compound	symmetry	system	experiment	functional	remark	result
Heusler MnPd₂Sn	-	-	ordered moment 4.2 μB (for Mn)	LDA	-	density of states within about 0.2 eV of the Fermi level 0.511 states/eV per atom; mean Fermi velocity 5.702 10⁵ m/s; spin polarisation near the Fermi level -25.84 %; largest spin moment on one atom 3.569 μB
Cs2HgSe2	C2/m	+1.2% biaxial strain in the (001) plane	-	PBEsol	-	hole mass (harmonic mean over directions) 0.893 m_e; energy relative to the unstrained cell 0.811 meV/atom; mean in-plane stress, positive in tension 0.295 GPa
ordered Cd₀.₃₇₅Zn₀.₆₂₅S₀.₇₅Te₀.₂₅	No. 156	+0.8% (0001) biaxial strain	-	HSE06	-	strain normal to the (0001) plane -0.543 %
MgO₄Ru	No. 141	-	-	PBEsol	-	volume 12.1 Å³ per atom
tetragonal LaO₄V	-	uniaxial strain ∥ [100]: -1%	-	SevenNet-l3i5 (machine-learned potential)	-	energy relative to the unstrained cell 0.708 meV/atom; uniaxial stress, positive in tension -1.470 GPa
Cr₃Te₄	No. 148	in the Mo₃Te₄ lattice	Cr3Te4 (C2/m): bulk modulus 43 GPa (powder, synchrotron XRD in diamond anvil cell to 30 GPa)	r²SCAN	-	bulk modulus 11 GPa
B₃Co₆GeHf₃Si₂	No. 42	-2.25% (001) biaxial strain	-	HISS	-	density of states within about 0.4 eV of the Fermi level 0.223 states/eV per atom; energy relative to the unstrained cell 17.03 meV/atom; mean in-plane stress, positive in tension -10.78 GPa
B₃N₄Sc	No. 215	ordered, space group P4̄3m	-	HSE06	-	lattice constant a 3.957 Å; density 3.576 g/cm³; mean distance to the nearest neighbour 1.689 Å
BrLi₆O₅P	No. 216	+1.5% (001) biaxial strain	-	DD-PBE0	-	theoretical smallest direct gap 8.580 eV
cubic BaO₃Zr	-	initial structure: P4/mbm	-	MACE-MPA-0 (machine-learned potential)	-	energy relative to the I4/mcm structure 0.34 meV/atom
MgTiTe2	P63/mmc	-	-	r2SCANh	-	theoretical band gap 0.44 eV
C₆H₄FNO	No. 4	-	-	rVV10	-	formation energy -0.19 eV per atom
Ir₄Si₅V	No. 156	-	-	MACE-MPA-0 (machine-learned potential)	-	formation energy -0.47 eV per atom
Co₄Fe₅Pt	No. 123	under uniaxial strain of +3.6% in the [001] direction, other dimensions fixed	-	PET-OMat-S (machine-learned potential)	-	energy relative to the unstrained cell 11.04 meV/atom; uniaxial stress, positive in tension 8.018 GPa
Ag₂Cu₃NiSn₆	No. 156	-	-	r²SCAN	-	formation energy 0.00 eV per atom
ordered Sn₀.₅Si₀.₅P	No. 122	-	-	PBEsol	-	lowest optical phonon at the zone centre (negative if imaginary) 56.79 cm⁻¹
Ag₂F₃	No. 123	-	-	HSE06	doubtful: it includes the strain energy of another functional's geometry	formation energy -0.98 eV per atom
CoGaRhTi	No. 216	-	-	r²SCAN	not the ground state	formation energy -0.72 eV per atom
Ba3In4O9	R32	-	-	r²SCAN	doubtful	hole mass (harmonic mean over directions) 1.594 m_e
Sr3Al	P4/mmm	-	-	PBEsol	-	volume 40.3 Å³ per atom
BaMoO₆P	No. 149	-	-	PBEsol	-	magnetic moment 0.11 μB per atom
AlGaNP	No. 31	-	-	r2SCAN+D3(BJ)	-	median energy of the optical transitions 5.564 eV
Co₃Cu₄Ta₃	No. 156	-	-	EAM (force field)	-	volume 13.3 Å³ per atom
Ba2SrI6	P-62m	-0.8% uniaxial strain along [11-20]	-	HSE06	-	mean transverse strain 0.311 %
Ni5PtAl2	I4/mmm	-	-	SCAN+rVV10	doubtful: it includes the strain energy of another functional's geometry	formation energy -0.59 eV per atom
AuCuHgSnTe₄	No. 82	-	-	r²SCAN	-	volume 31.7 Å³ per atom
Te₃Y₈	No. 166	-	-	optB88-vdW	-	density of states within about 0.4 eV of the Fermi level 1.189 states/eV per atom
AuIn₄Ni₂	No. 166	-	-	PBEsol	without LO-TO splitting	highest zone-center phonon 192 cm⁻¹
S₂Se₂Y₃	No. 12	-	-	vdW-DF	-	theoretical band gap 0.00 eV
RhSnU	No. 189	-	-	PBEsol	-	theoretical band gap 0.00 eV
ordered SnS₀.₂Se₀.₆Te₀.₂	No. 107	uniaxial strain ∥ [001]: +2%	-	HSE03	-	theoretical smallest direct gap 0.280 eV
Ba2HfTaO6	P4/mmm	+1% biaxial strain in the (110) plane	-	BLYP	-	density of states within about 0.2 eV of the Fermi level 0.242 states/eV per atom